* tetragonal AuPt (P4/mmm), ε_biax = +1% in the (110) plane, all other strains zero: DFT-PBE (remark: without LO-TO splitting) ω_max(Γ) 149 cm-1
* tetragonal CrLaBC (P41): DFT-PBE volume per atom 15.5 Å3/atom
* Au: DFT-r2SCAN density of states within about 0.2 eV of the Fermi energy 0.271 states/eV per atom, Fermi velocity averaged over the Fermi surface 14.19 10⁵ m/s, GH 18.57 GPa, aggregate Young's modulus Y (VRH) 53.58 GPa, elastic constant C11 170.6 GPa, elastic constant C12 148.6 GPa; vs experiment: shear modulus 28 GPa (fcc, polycrystal), Young's modulus 80 GPa, C11 192.3 GPa (single crystal, 300 K, adiabatic), C12 157 GPa (fcc, single crystal, 298 K)
* YTaO4 (Pmn21): DFT-r2SCAN formation energy -3.35 eV/atom; vs experiment: YTaO4 (M' monoclinic, P2/c): formation enthalpy -2067 kJ/mol, or -3.571 eV/atom (powder, 298 K, oxide melt solution calorimetry with literature oxide enthalpies)
* tetragonal Ga2CdPdNa (P4/nmm): DFT-PBEsol crystallographic density Dx 6.147 g/cm³, mean nearest-neighbor separation 2.672 angstrom, lattice parameter along the a axis 4.547 angstrom, c 9.963 angstrom, average of the 17 shortest interatomic distances from the Na site 3.403 angstrom
* hexagonal diamond Si (P63/mmc): DFT-PBE calculated Eg (direct) 0.995 eV; vs experiment: Si (Fd-3m): smallest direct gap 3.35 eV (298 K, unstrained, E0' transition at zone centre)
* WMoS4, sheet, +1.5% uniaxial strain along a shortest lattice vector, other dimensions held: DFT-PBE direction-averaged hole mass mh (harmonic mean) 2.496 m₀, strain energy 2.562 meV atom⁻¹, 2D uniaxial stress σ (positive in tension) 1.961 N/m
* trigonal Ni3Y2LuSb3 (P3m1): DFT-PBE (remark: doubtful: the gap is so narrow that the bands may be inverted) direction-averaged hole mass mh (harmonic mean) 0.229 m₀
* MgAgCu (Imma), +1% uniaxial strain along [010]: DFT-PBEsol longest center-to-vertex distance in the Ag coordination polyhedron 3.071 angstrom, avg. transverse strain εT -0.369 %
* InGa2AlSb4 (R3m): DFT-PBEsol volume per atom 30.2 Å3/atom
* rhombohedral HSbTe3 (R-3), same cell size and shape as HAsTe3: DFT-PBEsol calculated VBM–CBM gap 0.00 eV
* trigonal Zn5CdS5Se (P3m1), -1.6% (10-10) biaxial strain: DFT-PBE calculated Eg (direct) 1.219 eV